DFT results

Formula  Space group  System  Functional  Remark  Result  expt.
Sc$_{5}$TeSe$_{5}$ (101) surface  C2/m  -  DFT-r2SCAN  -  E$_{surf}$ 0.46 J/m²  -
Hg$_{2}$RhLa  Cmcm  -  DFT-r2SCAN  -  density 11.72 g/cc; energy relative to competing phases -49 meV per atom; atomisation energy per atom 3.16 eV/atom; D(E$_{F}$) 0.48 per eV per atom  -
MgSbO$_{3}$  R3  -  DFT-HSE06  -  computed E$_{g}$^dir 3.11 eV  -
SrMg9Zn2  I41/amd  -  DFT-r2SCAN  -  magnetization M 0.00 μB per atom  -
GaMg$_{2}$PN$_{4}$  I$\bar{4}$  -  DFT-HSE06  -  formation enthalpy -0.87 eV/atom  -
Ga$_{4}$Ni$_{2}$Lu$_{3}$ (12$\bar{3}$1) surface  P$\bar{6}$  nonmagnetic calculation  DFT-r2SCAN  -  E$_{surf}$ 1.52 J/m²  -
In$_{4}$Co$_{2}$Sc$_{3}$  P$\bar{6}$  -  DFT-r2SCAN  -  elongation of the equilibrium crystal shape 1.02; flatness of the Wulff construction 1; area fraction of the dominant facet family in the Wulff shape 57 %; area-weighted mean surface energy from the Wulff construction 1.23 J/m²; nanoparticle formation energy (size 5 nm) -0.210 eV/atom; degree of sphericity of the equilibrium crystal habit 0.95  -
GaAgGe$_{2}$Se$_{6}$  Cc  -  DFT-r2SCAN  -  density 4.85 g/cc; energy relative to competing phases 10 meV per atom; atomisation energy per atom 3.26 eV/atom  GaAgGe2Se6 (orthorhombic, Fdd2): density = 4.9592 g/cm³ (X-ray density)
Na2SrMnV2O8  P21/c  -  r²SCAN+U  the magnetic order is undecided  maximum local magnetic moment 4.17 μB; magnetisation μ$_{0M}$ 0.32 T; energetic preference for ferromagnetism over the lowest-lying alternative ordering 0.0 meV per magnetic atom  -
Ta$_{2}$La$_{2}$SrN$_{6}$ (001) surface  I4/mmm  -  DFT-r2SCAN  -  E$_{surf}$ 0.99 J/m²  -
Ta$_{2}$N$_{3}$ (013) surface  P2$_{1}$/m  -  DFT-r2SCAN  -  work function 4.28 eV  -
ordered Sn$_{0.5}$Ge$_{0.5}$Se  Pmc2$_{1}$  -  optB86b-vdW  -  density 5.77 g/cc; energy relative to competing phases 7 meV per atom  -
ordered MgSe$_{0.5}$S$_{0.5}$  P$\bar{4}$m2  P$_\text{i}$ center  r²SCAN, against HSE06's band edges  -  E$_{C}$ − E$_{D}$ 2.11 eV; E$_{A}$ − E$_{V}$ 2.50 eV; min(E$_{T}$ − E$_{V}$, E$_{C}$ − E$_{T}$) for the deepest defect level 1.72 eV  -
Al$_{28}$Ta$_{14}$C$_{35}$O  R3  nonmagnetic calculation  DFT-r2SCAN  -  density 7.11 g/cc; atomisation energy per atom 6.51 eV/atom; D(E$_{F}$) 0.109 per eV per atom  -
Zn$_{4}$Cd$_{4}$Mg$_{8}$OS$_{15}$  Cm  -  r²SCANh  -  magnetization M 0.00 μB per atom  -
BaTi3Nb4O17  Cmcm  interstitial Li  DFT-r2SCAN  may include the filling of a band  E$_{b}$ of one added Li atom 1.32 eV; insertion voltage for a single Li atom 1.32 V  -
Rh$_{4}$SrAs$_{3}$ (001) surface  P4/mmm  -  learned potential, on a structure that it relaxed and DFT didn't  -  CO adsorption energy E$_{ads}$ by machine-learned force field (MLFF-optimised geometry, not re-optimised with DFT) -0.38 eV  -
Lu7Bi8MnO32  C2  -  B3LYP  the magnetic order is undecided  magnetization M 0.08 μB per atom  -
ZnBa$_{2}$As$_{2}$  Ibam  -  DFT-r2SCAN  -  formation enthalpy -1.17 eV/atom  -
ordered Zr$_{0.5}$Ti$_{0.5}$Se$_{2}$  P2/m  -  optB86b-vdW  -  volume per atom 23.3 Å³ per atom  volume = 23.13 Å³/atom (diffraction)
HgMg$_{2}$Te$_{3}$  Cc  Ni$_\text{i}$ center  the study of a defect (r²SCAN+rVV10, against HSE06's band edges)  -  ΔH$_{f}$ of the defect at E$_{F}$ = E$_{VBM}$ + E$_{g}$/2 in its most favorable growth limit 1.66 eV; formation energy of the interstitial with the Fermi level at midgap, referenced to the pure element 1.56 eV  -
ReSb$_{7}$As$_{24}$Te$_{48}$  Cm  -  r²SCAN+rVV10  -  incompressibility 23 GPa  -
GaInO$_{3}$ II  -  -  DFT-HSE06  -  computed E$_{g}$^dir 3.54 eV; computed E$_{gap}$ with SO coupling 3.31 eV; density 6.73 g/cc; energy relative to competing phases 10 meV per atom  GaInO3 (β-Ga2O3 type, C2/m): band gap = 3.3 eV (approximate)
scheelite-type ScVO4  I41/a  (112) surface  DFT-r2SCAN  -  E$_{surf}$ 0.91 J/m²  -